Calculated properties

According to PBEsol, Y4GaN5 (Immm) (remark: without LO-TO splitting) has an ω_max(Γ) of 604 1/cm.

According to PET-OMAD-S (machine-learned potential), gamma-titanium aluminide (P4/mmm, #123) (remark: without LO-TO splitting) has an ω_max(Γ) of 306 1/cm.

According to PBEsol, ZnMg₃O₂S₂ (C2, #5) (remark: without LO-TO splitting) has an ω_max(Γ) of 511 1/cm.

According to PBEsol, InGaCaS₄ (P4/nbm, #125) (remark: without LO-TO splitting) has an ω_max(Γ) of 378 1/cm.

According to HISS, Mg2GeO4 (Imma) (+2% uniaxial strain along [001]) (remark: without LO-TO splitting) has an ω_max(Γ) of 843 1/cm. In the lab, unstrained Mg2GeO4 (Fd-3m) shows a highest zone-centre phonon of 777 cm⁻¹ (powder, Raman).

At the PBEsol level, barium thiosilicate (Ba₂SiS₄) (P2₁/m, #11) (using the Sr₂SiS₄ cell parameters) (remark: without LO-TO splitting) shows an ω_max(Γ) of 550 1/cm.

According to PET-MAD-S 1.6 (machine-learned potential), Au₂RhSc (P4/mmm, #123) (+3% [110] uniaxial strain) (remark: without LO-TO splitting) has an ω_max(Γ) of 219 1/cm.

At the PET-OMat-S (machine-learned potential) level, ZrWSi (Fmmm) (remark: without LO-TO splitting) shows an ω_max(Γ) of 431 1/cm.

At the PET-OMat-S (machine-learned potential) level, PdRuSi (F-43m, #216) (remark: without LO-TO splitting) shows an ω_max(Γ) of 357 1/cm.

At the r2SCAN level, WV₂B₆ (R-3m, #166) (remark: without LO-TO splitting) shows an ω_max(Γ) of 919 1/cm.

At the PET-OMat-S (machine-learned potential) level, Zn₃Hg₄CdS₈ (R3m, #160) (remark: without LO-TO splitting) shows an ω_max(Γ) of 311 1/cm.

According to PBEsol, HgNiYSi₂ (I-4m2, #119) (remark: without LO-TO splitting) has an ω_max(Γ) of 480 1/cm.

At the PBEsol level, Al5C3N (P63mc) (-0.5% uniaxial strain along [11-20]) (remark: without LO-TO splitting) shows an ω_max(Γ) of 864 1/cm. When unstrained Al5C3N (P63mc) is measured, the highest zone-centre phonon is 855 cm⁻¹ (powder, Raman backscattering).

At the MACE-MPA-0 (machine-learned potential) level, LuY₃B₄ (Cm, #8) (biaxial ε∥ = -1.6%, (001) plane) (remark: without LO-TO splitting) shows an ω_max(Γ) of 945 1/cm.

According to PBEsol, SnCu₂Au₂Sb (I4mm, #107) (biaxial ε∥ = +2%, (001) plane) (remark: without LO-TO splitting) has an ω_max(Γ) of 188 1/cm.

According to rVV10, β-krypton difluoride (P4₂/mnm, #136) (remark: without LO-TO splitting) has an ω_max(Γ) of 495 1/cm.

At the PET-OMat-S (machine-learned potential) level, Na₂N₃Br (P4/mbm, #127) (remark: without LO-TO splitting) shows an ω_max(Γ) of 2192 1/cm.

According to r2SCAN, CoZr₃ (Cmcm, #63) (under +1.5% shear between [010] and [001]) (remark: without LO-TO splitting) has an ω_max(Γ) of 217 1/cm.

According to HSE06, K2CuIrH6 (P-3m1) (remark: without LO-TO splitting) has an ω_max(Γ) of 2008 1/cm.

According to PBEsol, InGaZnO4 (R3m) (remark: without LO-TO splitting) has an ω_max(Γ) of 626 1/cm.

At the HSE12 level, GaYCO (R-3m, #166) (using the YAlCO cell parameters) (remark: without LO-TO splitting) shows an ω_max(Γ) of 708 1/cm.

At the r2SCAN level, Zn₄PbSe₂Te₃ (R3m, #160) (remark: without LO-TO splitting) shows an ω_max(Γ) of 217 1/cm.

According to PBEsol, RhNiF₆ (R-3, #148) (biaxial ε∥ = +1.2%, (0001) plane) (remark: without LO-TO splitting) has an ω_max(Γ) of 558 1/cm.

At the PBEsol level, Y3Zr2N4 (P-3m1) (remark: without LO-TO splitting) shows an ω_max(Γ) of 536 1/cm.